First-principles data

Within LDA, cubic BAs (F-43m) (+1.6% uniaxial strain along [001]) is found to have an E_strain of 2.690 meV atom⁻¹ and a uniaxial normal stress (compression negative) of 4.095 GPa. Experiment gives SrCd (Pm-3m) a volume of 32.07 Å³/atom (diffraction). Within r2SCAN, SrCd (Pm-3m) is found to have a mean atomic volume of 33.0 Å³/atom. MgPb2S2Se (I4/mmm) was studied in PBEsol, where its mean atomic volume equals 24.0 Å³/atom. Within PBEsol, RbLaO2 (R-3m) (at 5 GPa) (remark: without LO-TO splitting) is found to have an ω_max(Γ) of 434 cm⁻¹.